DFT results

compound  symmetry  system  functional  result  experiment
Zr2CN  P4/mmm  -  PBEsol  lattice parameter along the a axis 3.261 Å; length of lattice vector c 4.609 Å; ρ_calc 7.061 g/cm3; ⟨dNN⟩ 2.304 Å; minimum distance between any two atoms 2.304 Å  -
hexagonal cadmium telluride  -  point defect Br_Te, 1 in 18  PBE  lattice parameter along the a axis 4.706 Å; length of lattice vector c 7.632 Å; ⟨dNN⟩ (dopant site, 4-fold coordination) 2.999 Å; change in average atomic volume 0.921 %  -
In3AlP4  Pmm2  -  PBE  lattice parameter along the a axis 4.126 Å; b 8.260 Å; length of lattice vector c 5.839 Å; ρ_calc 4.133 g/cm3; ⟨dNN⟩ 2.480 Å; mean In–neighbor distance (4 nearest neighbors) 2.570 Å  -
Pb2SSe  P4/mmm  -  PBEsol  lattice parameter along the a axis 4.247 Å; length of lattice vector c 6.002 Å; ρ_calc 8.057 g/cm3; ⟨dNN⟩ 3.001 Å; minimum distance between any two atoms 3.001 Å  -
laitakarite (Bi4Se3)  R-3m  -  PBE+D3(BJ)  lattice parameter along the a axis 4.273 Å; length of lattice vector c 39.46 Å  a = 4.27, c = 39.9 Å (single crystal)
B2 nickel monoaluminide  -  -  PBE  lattice parameter along the a axis 2.893 Å; ρ_calc 5.875 g/cm3; ⟨dNN⟩ 2.506 Å; minimum distance between any two atoms 2.506 Å  a = 2.88 Å (CsCl type, 298 K), density = 5.86 g/cm³
ScAgSn  P-62m  -  r2SCAN  lattice parameter along the a axis 7.152 Å; length of lattice vector c 4.328 Å  a = 7.082, c = 4.339 Å (293 K, diffraction)
Pd  Fm-3m  -  r2SCAN  lattice parameter along the a axis 3.918 Å; ρ_calc 11.75 g/cm3; ⟨dNN⟩ 2.770 Å; minimum distance between any two atoms 2.770 Å  a = 3.88 Å, density = 12 g/cm³ (at STP)
HZO  P21  -  PBE  lattice parameter along the a axis 5.079 Å; b 5.108 Å; length of lattice vector c 5.297 Å; ρ_calc 8.065 g/cm3; ⟨dNN⟩ 2.077 Å; angle between the a and c axes of the conventional cell 90.06 °  -
rutile GeO2  P42/mnm  -  PBEsol  lattice parameter along the a axis 4.427 Å; length of lattice vector c 2.885 Å  a = 4.395, c = 2.852 Å (argutite (tetragonal))
In2Al2Se3Te3  -  point defect Cl_Te (next to 1 Al and 2 In) in a sheet, 1 in 6  PBE  lattice parameter along the a axis 3.910 Å; b 7.166 Å; geometric thickness (center to center of the outermost atoms) 7.099 Å; ⟨dNN⟩ (dopant site, 3-fold coordination) 2.979 Å; relative change in area per atom -1.140 %  -
InSnO3Br  Pmmm  -  PBEsol  lattice parameter along the a axis 3.596 Å; b 4.002 Å; length of lattice vector c 6.594 Å; ρ_calc 6.324 g/cm3; ⟨dNN⟩ 2.116 Å; mean Br–neighbor distance (4 nearest neighbors) 2.690 Å  -
ZrSiC2  P3m1  -  PBEsol  lattice parameter along the a axis 3.290 Å; length of lattice vector c 16.80 Å  -
manganese sulfide  R-3m  -  PBEsol  lattice parameter along the a axis 3.573 Å; length of lattice vector c 8.652 Å  -
Zn5Ga  P-6m2  Al substituting for Zn (site 2 of 3), 20% Al  PBEsol  lattice parameter along the a axis 2.768 Å; length of lattice vector c 13.74 Å; ⟨dNN⟩ (dopant site, 12-fold coordination) 2.788 Å; change in average atomic volume 3.299 %  -
magnesium selenate  Cmcm  -  PBE  lattice parameter along the a axis 5.500 Å; b 8.342 Å; length of lattice vector c 6.674 Å; ρ_calc 3.628 g/cm3; ⟨dNN⟩ 1.729 Å; mean Mg–neighbor distance (6 nearest neighbors) 2.135 Å  -
wurtzite gallium phosphide  -  -  PBE  lattice parameter along the a axis 3.882 Å; length of lattice vector c 6.395 Å; ρ_calc 4.008 g/cm3; ⟨dNN⟩ 2.381 Å; minimum distance between any two atoms 2.381 Å  GaP (F-43m): density = 4.13 g/cm³ (theoretical density); GaP (P63mc): a = 3.842, c = 6.335 Å (nanostructure, synchrotron X-ray diffraction)
CdZn4SSe4  Cm  Ga substituting for Zn (site 1 of 4), 1 in 12  PBEsol  lattice parameter along the a axis 6.983 Å; b 4.032 Å; length of lattice vector c 16.61 Å; ⟨dNN⟩ (dopant site, 4-fold coordination) 2.535 Å; change in average atomic volume 1.412 %  -
diamond-cubic germanium  Fd-3m  -  PBE  lattice parameter along the a axis 5.764 Å  a = 5.65 Å (single crystal, 300 K)
Mg2ZnO3  P2/m  -  LDA  lattice parameter along the a axis 5.122 Å; b 2.962 Å; length of lattice vector c 7.243 Å; angle between the a and c axes of the conventional cell 90.03 °  -
Nb2VSi6  C222  -  PBEsol  lattice parameter along the a axis 4.676 Å; b 8.187 Å; length of lattice vector c 6.487 Å  -
In2Ga2SSe3  P3m1  point defect Hg_Ga (next to 1 Ga and 3 Se), 1 in 8  PBE+D3(BJ)  lattice parameter along the a axis 3.884 Å; length of lattice vector c 16.13 Å; ⟨dNN⟩ (dopant site, 4-fold coordination) 2.635 Å; change in average atomic volume 0.214 %  -
SnPtSe4  P-3m1  point defect P_Se (next to 3 Pt), 1 in 16  PBE+D3(BJ)  lattice parameter along the a axis 3.818 Å; length of lattice vector c 10.48 Å; ⟨dNN⟩ (dopant site, 3-fold coordination) 2.401 Å; change in average atomic volume -2.117 %  -
MoSeTe  Pm  -  PBE+D3(BJ)  lattice parameter along the a axis 6.143 Å; b 3.348 Å; length of lattice vector c 13.13 Å; angle between the a and c axes of the conventional cell 96.09 °  -
Re3Ir  I4/mmm  -  PBEsol  lattice parameter along the a axis 3.861 Å; length of lattice vector c 7.725 Å; ρ_calc 21.66 g/cm3; ⟨dNN⟩ 2.730 Å; minimum distance between any two atoms 2.730 Å  -
TaWTe4  P-6m2  point defect Nb_W, 1 in 4  rev-vdW-DF2  lattice parameter along the a axis 3.646 Å; length of lattice vector c 13.61 Å; ⟨dNN⟩ (dopant site, 6-fold coordination) 2.792 Å; change in average atomic volume -1.365 %  -
Bi5SbTe6  P3m1  -  PBE+D3(BJ)  lattice parameter along the a axis 4.402 Å; length of lattice vector c 23.75 Å  -
Hf3Ni2Si3  Cmcm  -  LDA  lattice parameter along the a axis 3.777 Å; b 9.665 Å; length of lattice vector c 12.71 Å  a = 3.831, b = 9.862, c = 13.003 Å (diffraction, on the paper's own axes)
W3MoGe2Si6  Imm2  point defect Zn_Si (next to 2 Ge, 3 Si and 5 W), 16.7% Zn  PBE  lattice parameter along the a axis 4.594 Å; b 4.592 Å; length of lattice vector c 16.25 Å; ⟨dNN⟩ (dopant site, 10-fold coordination) 2.684 Å; change in average atomic volume 1.344 %  -
Al2NP  Pmc21  -  r2SCAN  lattice parameter along the a axis 3.466 Å; b 6.040 Å; length of lattice vector c 5.618 Å; ρ_calc 2.793 g/cm3; ⟨dNN⟩ 2.025 Å; mean P–neighbor distance (4 nearest neighbors) 2.327 Å  -
Rb2O6IBr  R3m  N substituting for O (next to 1 I), 4.17% N  PBEsol  lattice parameter along the a axis 6.256 Å; length of lattice vector c 15.96 Å; average distance from the dopant site to its nearest neighbor 1.909 Å; change in average atomic volume 0.448 %  -
palladium diarsenide  C2/c  -  LDA  lattice parameter along the a axis 6.929 Å; b 6.155 Å; length of lattice vector c 6.153 Å; ρ_calc 7.554 g/cm3; ⟨dNN⟩ 2.406 Å; angle between the a and c axes of the conventional cell 120.8 °  PdAs2 (pyrite, Pa-3): density = 7.94 g/cm³ (298 K)